Computed values

When wurtzite aluminium antimonide (No. 186) ((0001) plane strained biaxially by -2.25%) is calculated with DFT (r2SCAN), the V/N is 28.5 Å3/atom. Experimentally, unstrained AlSb (F-43m) has a volume of 28.86 Å³/atom (diffraction). We ran B3LYP on B8 barium monoxide (under uniaxial strain of -2.4% in the [1-100] direction) and found that its minimum optical phonon frequency ω_min at the Γ point (imaginary modes negative) is 74.10 cm^-1. When 3R-WSe2 (R3m) is calculated with rVV10, the V/N is 21.4 Å3/atom. Measurements on WSe2 (P63/mmc) find a volume of 20.26 Å³/atom (diffraction). We ran PET-OMAD-S (machine-learned potential) on Al3InAs2Sb2 (No. 160) (under biaxial strain of +3% in the (0001) plane, other dimensions fixed) (remark: without LO-TO splitting) and found that its highest phonon wavenumber at q = 0 (without LO–TO splitting) is 335 cm^-1. When BaMg3La2 (P4/mmm) (-4.5% uniaxial strain along [110]) is calculated with AM05, the minimum optical phonon frequency ω_min at the Γ point (imaginary modes negative) is 60.85 cm^-1. When SrSc2HfO6 (strontium scandium hafnium oxide) (No. 146) is calculated with DFT (r2SCAN) (remark: doubtful), the directional harmonic mean hole mass ⟨1/m_h*⟩⁻¹ is 2.430 m_0. We ran HSE06+D3 on InSbS4 (No. 10) (ε = -1.5% along [010], all other strain components zero) and found that its calculated band gap is 1.14 eV. We ran WC on the Co-Pd compound CoPd3 (No. 139) and found that its net magnetic moment μ is 0.73 μ_B/atom. Experiment gives CoPd3 (phase not stated) a saturation moment per atom of 0.85 μB (extrapolated to 0 K and infinite field, magnetic induction). When Ga2Al3O8 (gallium aluminum oxide) (No. 12) ((010) plane strained biaxially by +1%) is calculated with DFT-PBEsol (remark: without LO-TO splitting), the highest phonon wavenumber at q = 0 (without LO–TO splitting) is 744 cm^-1. We ran DFT-PBEsol on the Mg-Ti-Ga compound Mg2TiGa (No. 123) and found that its elastic Debye temperature θ_D is 451.2 K. We ran SG4 on R-Nb2O5 (C2/m) and found that its calculated minimum direct energy gap is 2.927 eV. As measured, Nb2O5 (orthorhombic, Pbam) has a band gap of 3.5 eV. We ran r2SCAN+D3(BJ) on ScGeTe3 (No. 162) and found that its crystallographic density D_x is 5.347 g cm⁻³, its ⟨d_NN⟩ is 2.617 Å, its unit-cell parameter a is 7.083 Å, its length of lattice vector c is 7.154 Å and its mean bond length between the Ge site and its 4 nearest neighbours is 2.531 Å. When inverse perovskite InTi3N (ε = +4.5% along [001], all other strain components zero) is calculated with DFT-PBEsol, the calculated band gap is 0.00 eV. When Rb2CdZn2O4 (rubidium cadmium zinc oxide) (No. 12) is calculated with MACE-MPA-0+D3(BJ) (machine-learned potential), the V/N is 16.2 Å3/atom. When TiP-type zirconium monoarsenide (No. 194) (+1.8% [11-20]/[0001] shear strain) is calculated with WC, the electronic density of states near the Fermi level (within about 0.2 eV) is 0.322 states/eV per atom. We ran DFT-PBEsol on CaAg2Se2 (calcium silver selenide) (No. 164) and found that its bulk modulus is 61 GPa. We ran PET-MAD-S 1.6 (machine-learned potential) on Hg8S7Se (No. 156) and found that its bulk modulus is 53 GPa. When CuAg2SbS4 (No. 121) is calculated with hybrid DFT (HSE06), the V/N is 22.8 Å3/atom. We ran DFT-PBEsol on the Pt-Ni compound Pt7Ni2 (No. 162) and found that its minimum optical phonon frequency ω_min at the Γ point (imaginary modes negative) is 67.16 cm^-1. When Pb2HfZrO6 (lead hafnium zirconium oxide) (No. 1) is calculated with DFT (r2SCAN), the directional harmonic mean hole mass ⟨1/m_h*⟩⁻¹ is 0.792 m_0 and the frequency of the highest optical mode at Γ in the computed cell is 781.9 cm^-1. When AgGaTe2 (I-42d) is calculated with PET-OMat-S (machine-learned potential), the V/N is 31.7 Å3/atom. Measurements on AgGaTe2 (I-42d) find a volume of 29.51 Å³/atom (diffraction). When the Sr-Cu-Ag compound SrCu4Ag (No. 160) is calculated with hybrid DFT (HSE06), the bulk modulus is 58 GPa. When SnPb4S3Se2 (No. 44) is calculated with rev-vdW-DF2, the calculated band gap is 0.23 eV. When Cd2ZnMgTe2Se2 (No. 8) is calculated with DFT-PBEsol, the directional harmonic mean hole mass ⟨1/m_h*⟩⁻¹ is 0.208 m_0, the Hill-averaged shear modulus G_H is 15.92 GPa, the modulus of elasticity (Hill average) is 42.87 GPa, the frequency of the highest optical mode at Γ in the computed cell is 292.7 cm^-1, the enthalpy of mixing ΔH_mix from the Cm end members MgZnCd2Te4 and MgZnCd2Se4 is 28.25 meV atom⁻¹ and the isotropic Poisson ratio (VRH) is 0.347.